First-principles data

When calcite-type iron borate in R-3c, rhombohedral is calculated with r2SCAN0, the theoretical direct gap Eg^dir is 5.19 eV. We ran r2SCAN0 on thorium oxyselenide (ThOSe) in P4/nmm, tetragonal and found that its ΔHf is -3.37 eV/atom. We ran r2SCANh on CsCuZrS3 in Cmcm, orthorhombic and found that its lattice constant a is 3.786 angstrom, its unit-cell parameter b is 15.492 angstrom and its lattice parameter c is 9.850 angstrom. Experiment gives it a = 3.781 Å (single crystal, 293 K, single-crystal X-ray diffraction, on the paper's own axes). When iron digermanide (FeGe2) in I4/mcm, tetragonal is calculated with r2SCAN0, the ΔHf is 0.20 eV/atom. We ran r2SCAN+rVV10 on magnesium aluminate spinel and found that its cohesive energy is 6.26 eV/atom. Experimentally, MgAl2O4 (Fd-3m) has a cohesive energy of 6.101 eV per atom. When diiron phosphide (Fe2P) in P-62m, hexagonal is calculated with optB88-vdW, the lattice constant a is 5.805 angstrom and the lattice parameter c is 3.439 angstrom. Experimentally, it has a = 5.865, c = 3.456 Å (Fe2P type). We ran SCAN on NaYTe4O10 in P42/nbc and found that its cell volume per atom is 16.8 Å³ per atom. In experiments on NaYTe4O10 (P42/nbc), the volume is 16.82 Å³/atom (298 K, diffraction). We ran PBE+D3 on BaMn2As2 in I4/mmm and found that its spin moment of manganese is 3.23 μB. Measurements on BaMn2As2 (I4/mmm) find an ordered moment of 3.9 μB (ThCr2Si2 type, for Mn). We ran r2SCAN0 on YInO3 in P63cm and found that its high-frequency relative permittivity is 3.61. We ran B3LYP on ReO3-type scandium fluoride (remark: of the electrons alone, at long wavelengths) and found that its n is 1.42 and its optical anisotropy Δn is 0.000. When it is measured, the refractive index is 1.401 (at 589 nm). When hübnerite (manganese tungstate) is calculated with vdW-DF2 (remark: without LO-TO splitting), the highest Γ-point phonon frequency is 764 cm⁻¹. In experiments on it, the highest zone-centre phonon is 885 cm⁻¹ (wolframite, highest Raman-active mode (Ag); infrared modes not listed, Raman spectroscopy). We ran DFT-r2SCAN on NaCl-type rubidium hydride and found that its lattice constant a is 6.008 angstrom. Experimentally, it has a = 6.04 Å (NaCl type (B1)). When Tl6SI4 in P4/mnc, tetragonal (cell and ions relaxed in r2SCAN+rVV10) is calculated with G0W0 from HSE06, the theoretical energy gap is 2.68 eV. In the lab, it shows a band gap of 2.1 eV. When magnesium thiogallate (MgGa2S4) in C2/c, monoclinic is calculated with revPBE, the cell volume per atom is 22.6 Å³ per atom. As measured, it has a volume of 20.81 Å³/atom (diffraction). When defect chalcopyrite zinc gallium selenide (r2SCAN-optimized structure) is calculated with B3LYP, the theoretical energy gap is 2.76 eV. Experimentally, it has a band gap of 2.2 eV (defect chalcopyrite, 298 K, approximate). When Ca3Cr2Si3O12 garnet is calculated with r2SCAN0, the ΔHf is -3.19 eV/atom. Measurements on it find a formation enthalpy of -6034.6 kJ/mol (uvarovite, 298 K). When calcite-type magnesium carbonate is calculated with HSEsol, the ΔHf is -2.20 eV/atom. Experimentally, it has a formation enthalpy of -1095.8 kJ/mol (298 K). We ran BLYP on dicalcium nitride (Ca2N) in R-3m, rhombohedral and found that its cell volume per atom is 24.6 Å³ per atom. Measurements on Ca2N (R-3m) find a volume of 24.02 Å³/atom (298 K, diffraction). We ran r2SCANh on chalcopyrite magnesium silicon phosphide (r2SCAN-optimized structure) and found that its theoretical direct gap Eg^dir is 2.09 eV. Measurements on it find a band gap of 2.34 eV (chalcopyrite, UV-vis-NIR transmittance). We ran r2SCAN-L on silver aluminum telluride (AgAlTe2) in I-42d, tetragonal and found that its cell volume per atom is 30.9 Å³ per atom. In the lab, AgAlTe2 (I-42d) shows a volume of 29.31 Å³/atom (diffraction). When monazite-type strontium selenate is calculated with BLYP, the theoretical energy gap is 3.43 eV. We ran DFT-PBEsol on corundum-type Mg4Ta2O9 in P-3c1, trigonal and found that its ΔHf is -2.89 eV/atom. We ran DFT-PBEsol on potassium metasilicate (K2SiO3) in P21/c, monoclinic and found that its ΔHf is -2.38 eV/atom. In the lab, K2SiO3 (orthorhombic) shows a formation enthalpy of -1589.9 kJ/mol (298 K). When zinc-blende GaAs in F-43m is calculated with DFT-PBE, the lattice constant a is 5.742 angstrom. In experiments on GaAs (F-43m), a = 5.653 Å (zincblende, 300 K).